DFT results

## monoclinic C2SbTh2 in C2/m
the RPA on the volume (on r2SCAN's orbitals) results
volume by the RPA: 21.62 Å³ per atom

## CrB-type SrSi in Cmcm
the RPA on the volume (on r2SCAN's orbitals) results
volume by the RPA: 27.20 Å³ per atom
experimental value: volume 27.64 Å³/atom (diffraction)

## Ag2ZnSiTe4 in I-4
the RPA on the volume (on r2SCAN's orbitals) results
volume by the RPA: 29.62 Å³ per atom

## monoclinic INa5O6 in C2/m
the RPA on the volume (on PBEsol's orbitals) results
volume by the RPA: 12.33 Å³ per atom

## tetragonal GdO4V2 in I4_1/amd
the RPA on the volume (on r2SCAN's orbitals) results
volume by the RPA: 11.52 Å³ per atom

## testibiopalladite (PdSbTe)
the RPA on the volume (on r2SCAN's orbitals) results
volume by the RPA: 23.56 Å³ per atom
experimental value: volume 23.27 Å³/atom (diffraction)

## orthorhombic HfPt2Si in Pnma
the RPA on the volume (on r2SCAN's orbitals) results
volume by the RPA: 15.94 Å³ per atom

## orthorhombic strontium hydroxide (Sr(OH)2) in Pnma
the RPA on the volume (on r2SCAN's orbitals) results
volume by the RPA: 11.63 Å³ per atom

## cubic potassium hexaboride (KB6) in Pm-3m
the RPA on the volume (on r2SCAN's orbitals) results
volume by the RPA: 10.69 Å³ per atom

## orthorhombic HO2Tl in Pmn2_1
the RPA on the volume (on r2SCAN's orbitals) results
volume by the RPA: 11.24 Å³ per atom

## kyawthuite (bismuth antimonate) in C2/c
the RPA on the volume (on r2SCAN's orbitals) results
volume by the RPA: 12.97 Å³ per atom
experimental value: volume 12.86 Å³/atom (293 K, diffraction)

## davidlloydite (Zn3(AsO4)2·4H2O)
the RPA on the volume (on r2SCAN's orbitals) results
volume by the RPA: 9.74 Å³ per atom